First-principles data

monoclinic ZrScRu<sub>7</sub> [Cm, #8], cell parameters taken from ZrScFe<sub>7</sub> / GGA-PBEsol / electronic density of states near the Fermi level (within about 0.2 eV): 1.054 states/eV per atom
4H-Ag, uniaxial [11-20] strain of +1% / OFR2 / electronic density of states near the Fermi level (within about 0.2 eV): 0.271 states/eV per atom / mean Fermi velocity ⟨v<sub>F</sub>⟩: 13.79 10⁵ m/s / energy relative to the unstrained structure: 0.095 meV per atom / axial stress under uniaxial loading (tensile positive): 0.488 GPa
γ′-Co<sub>4</sub>N, (001) biaxial strain, ε<sub>∥</sub> = +2.25%, ε<sub>⊥</sub> = 0 / AM05 / electronic density of states near the Fermi level (within about 0.2 eV): 1.385 states/eV per atom / spin polarization near the Fermi level: -80.29 % / largest atomic spin magnetic moment: 1.917 μB / energy relative to the unstrained structure: 17.38 meV per atom / half-trace of the in-plane stress tensor (compression negative): 11.96 GPa; vs expt.: Co4N (Pm-3m): ordered moment = 1.43 μB (film, for Co, 300 K, XMCD)
tetragonal Rh<sub>3</sub>Ga [I4/mmm, #139] / LDA+SOC / electronic density of states near the Fermi level (within about 0.2 eV): 0.820 states/eV per atom
cubic ZrAg<sub>2</sub>Ga [Fm-3m, #225] / HSEsol / electronic density of states near the Fermi level (within about 0.2 eV): 0.272 states/eV per atom / mean Fermi velocity ⟨v<sub>F</sub>⟩: 8.652 10⁵ m/s
tetragonal Hf<sub>2</sub>CrNi [P4/mmm, #123] / r2SCAN+rVV10 / electronic density of states near the Fermi level (within about 0.2 eV): 0.809 states/eV per atom / mean Fermi velocity ⟨v<sub>F</sub>⟩: 3.576 10⁵ m/s / spin polarization near the Fermi level: -16.33 % / largest atomic spin magnetic moment: 2.152 μB
Rb2AgNiF6 [Fm-3m] / TASK / electronic density of states near the Fermi level (within about 0.2 eV): 0.154 states/eV per atom / spin polarization near the Fermi level: 82.78 % / largest atomic spin magnetic moment: 1.372 μB
WFe3Ni4 [I4/mmm], at 8 GPa / r²SCAN / electronic density of states near the Fermi level (within about 0.2 eV): 0.588 states/eV per atom / spin polarization near the Fermi level: -6.86 % / largest atomic spin magnetic moment: 2.877 μB
cubic VHg [Pm-3m, #221] / LDA+SOC (remark: not the ground state) / electronic density of states near the Fermi level (within about 0.2 eV): 1.389 states/eV per atom / largest atomic spin magnetic moment: 0.821 μB / maximum on-site orbital magnetic moment (absolute value): 0.066 μB
tetragonal Ti<sub>3</sub>Fe<sub>4</sub>Ga [P4/mmm, #123], biaxial ε<sub>∥</sub> = +3%, (001) plane / GGA-PBEsol (remark: doubtful) / electronic density of states near the Fermi level (within about 0.2 eV): 0.698 states/eV per atom
LaCoC2 [P4/nmm] / revTPSS / electronic density of states near the Fermi level (within about 0.2 eV): 0.280 states/eV per atom
tetragonal Co<sub>3</sub>Au<sub>3</sub>Sn<sub>2</sub> [P-4m2, #115] / GGA-PBEsol (remark: doubtful) / electronic density of states near the Fermi level (within about 0.2 eV): 0.769 states/eV per atom / spin polarization near the Fermi level: -5.88 % / largest atomic spin magnetic moment: 1.067 μB
cubic Zr<sub>6</sub>AgZn [Pm-3, #200] / OFR2 / electronic density of states near the Fermi level (within about 0.2 eV): 1.158 states/eV per atom
rhombohedral Si<sub>5</sub>C<sub>2</sub>Ge<sub>3</sub> [R3m, #160] / GAM / electronic density of states near the Fermi level (within about 0.2 eV): 0.105 states/eV per atom
tetragonal PdAuIn [I4mm, #107], uniaxial [001] strain of -0.75% / LDA / electronic density of states near the Fermi level (within about 0.2 eV): 0.362 states/eV per atom / mean Fermi velocity ⟨v<sub>F</sub>⟩: 10.37 10⁵ m/s
Sc2NiGa2 [Amm2] / GGA-PBEsol / electronic density of states near the Fermi level (within about 0.2 eV): 0.664 states/eV per atom
hexagonal TiNbGaC [P-6m2, #187] / HSE / electronic density of states near the Fermi level (within about 0.2 eV): 0.243 states/eV per atom / G<sub>H</sub>: 121.3 GPa / E<sub>Hill</sub>: 296.6 GPa / C<sub>11</sub>: 344.1 GPa / C<sub>12</sub>: 108.2 GPa / C<sub>13</sub>: 102.3 GPa
Zr2Ta3Cr [R-3m] / rVV10 / electronic density of states near the Fermi level (within about 0.2 eV): 1.522 states/eV per atom
tetragonal Cr<sub>3</sub>Rh<sub>4</sub> [I4/mmm, #139], biaxial ε<sub>∥</sub> = -3%, (001) plane / GGA-PBEsol / electronic density of states near the Fermi level (within about 0.2 eV): 0.951 states/eV per atom / energy relative to the unstrained structure: 34.97 meV per atom / half-trace of the in-plane stress tensor (compression negative): -15.04 GPa
Y2OsPt3Si4 [P-4m2], -1.2% biaxial strain in the (001) plane / HSE / electronic density of states near the Fermi level (within about 0.2 eV): 0.248 states/eV per atom / energy relative to the unstrained structure: 4.266 meV per atom / half-trace of the in-plane stress tensor (compression negative): -3.389 GPa
cubic TiAgCuAl [F-43m, #216] / HSE / electronic density of states near the Fermi level (within about 0.2 eV): 0.360 states/eV per atom / mean Fermi velocity ⟨v<sub>F</sub>⟩: 6.242 10⁵ m/s
Co2TaSi2 [I4/mmm], +2.4% biaxial strain in the (100) plane / SG4 / electronic density of states near the Fermi level (within about 0.2 eV): 0.487 states/eV per atom / energy relative to the unstrained structure: 15.99 meV per atom / half-trace of the in-plane stress tensor (compression negative): 8.349 GPa
ScV2Al4 [I4/mmm], at 8 GPa / GGA-PBEsol / electronic density of states near the Fermi level (within about 0.2 eV): 0.512 states/eV per atom
La3Pd2Ge4 [C2/m], +1% uniaxial strain along [010], other dimensions held / GGA-PBEsol / electronic density of states near the Fermi level (within about 0.2 eV): 0.548 states/eV per atom / energy relative to the unstrained structure: 0.976 meV per atom / axial stress under uniaxial loading (tensile positive): 1.536 GPa
tetragonal TiMnIrPd [P4<sub>2</sub>/mmc, #131] / optB86b-vdW / electronic density of states near the Fermi level (within about 0.2 eV): 0.890 states/eV per atom / spin polarization near the Fermi level: -34.75 % / largest atomic spin magnetic moment: 3.389 μB
orthorhombic Ti<sub>2</sub>PtAl<sub>3</sub> [Cmmm, #65], [100], [010] shear strain component = +4.5% / optB88-vdW / electronic density of states near the Fermi level (within about 0.2 eV): 0.677 states/eV per atom
anti-ThCr2Si2-type Gd<sub>2</sub>BiO<sub>2</sub>, biaxial ε<sub>∥</sub> = +2%, (001) plane / GGA-PBEsol / electronic density of states near the Fermi level (within about 0.2 eV): 0.146 states/eV per atom / spin polarization near the Fermi level: -9.61 % / largest atomic spin magnetic moment: 6.836 μB / energy relative to the unstrained structure: 8.310 meV per atom / half-trace of the in-plane stress tensor (compression negative): 3.193 GPa
SrIr2Si2 [I4/mmm] / vdW-DF-C09 / electronic density of states near the Fermi level (within about 0.2 eV): 0.277 states/eV per atom
tetragonal La<sub>3</sub>SnN<sub>2</sub> [I4/mmm, #139] / mBEEF / electronic density of states near the Fermi level (within about 0.2 eV): 0.537 states/eV per atom
orthorhombic Ti<sub>4</sub>CoGa<sub>3</sub> [Pmm2, #25], cell parameters taken from Zr<sub>4</sub>CoGa<sub>3</sub> / r²SCAN / electronic density of states near the Fermi level (within about 0.2 eV): 0.962 states/eV per atom
AgAu2Pb [Cmc21], -2.25% biaxial strain in the (100) plane, other dimensions held / r²SCAN (remark: doubtful) / electronic density of states near the Fermi level (within about 0.2 eV): 0.340 states/eV per atom
tetragonal Ca<sub>3</sub>YPt<sub>4</sub> [I4/mmm, #139], +1.5% strain along [001], no Poisson relaxation / HSE / electronic density of states near the Fermi level (within about 0.2 eV): 0.262 states/eV per atom / energy relative to the unstrained structure: 1.657 meV per atom / axial stress under uniaxial loading (tensile positive): 1.776 GPa